{"compound": "Ga1 In1 Se1 Te1", "space_group": "P6̄m2, no. 187", "system": "P = 2 GPa", "method": "PBE+D3(BJ)", "mean atomic volume [Å³ per atom]": 27.8}
{"compound": "Fe-Co-Ni compound Fe₂CoNi", "space_group": "R3m, no. 160", "method": "PET-OMat-S (machine-learned potential)", "mean atomic volume [Å³ per atom]": 11.3}
{"compound": "niobium tungsten molybdenum silicide (NbWMoSi₆)", "space_group": "Imm2, no. 44", "system": "P = 2 GPa", "method": "r²SCAN", "mean atomic volume [Å³ per atom]": 13.7}
{"compound": "lead hafnium zirconium oxide (Pb₂HfZrO₆)", "space_group": "Fm3̄m, no. 225", "method": "PBEsol", "mean atomic volume [Å³ per atom]": 14.1}
{"compound": "Ca2NiVO6", "space_group": "P4/mmm", "method": "PBE", "mean atomic volume [Å³ per atom]": 10.8}
{"compound": "Pt-Pd-Sn compound PtPdSn₂", "space_group": "P3̄m1, no. 164", "method": "PET-OMat-S (machine-learned potential)", "mean atomic volume [Å³ per atom]": 20.8}
{"compound": "rutile WO2", "space_group": "P42/mnm", "system": "-1.2% biaxial strain in the (001) plane", "method": "PBE", "mean atomic volume [Å³ per atom]": 11.0, "experiment": "unstrained WO2 (P21/c): volume = 11.09 Å³/atom (diffraction)"}
{"compound": "calcite LuBO₃", "space_group": "R3̄c, no. 167", "method": "SevenNet-l3i5 (machine-learned potential)", "mean atomic volume [Å³ per atom]": 11.4, "experiment": "volume = 11.31 Å³/atom (diffraction)"}
{"compound": "hafnium zirconium selenide (HfZrSe₄)", "space_group": "P4̄m2, no. 115", "method": "LDA", "mean atomic volume [Å³ per atom]": 22.8}
{"compound": "wurtzite BAs", "system": "(0001) in-plane biaxial strain of +1%", "method": "GFN1-xTB (tight binding)", "mean atomic volume [Å³ per atom]": 13.3, "experiment": "unstrained BAs (F-43m): volume = 13.63 Å³/atom (diffraction)"}
{"compound": "C15 CaAl₂", "system": "P = 0.5 GPa", "method": "PET-MAD-S 1.6 (machine-learned potential)", "mean atomic volume [Å³ per atom]": 21.1, "experiment": "CaAl2 (Fd-3m) at ambient pressure: volume = 21.49 Å³/atom (diffraction)"}
{"compound": "Ag2AlInTe4", "space_group": "I-4", "method": "r²SCAN", "mean atomic volume [Å³ per atom]": 32.3}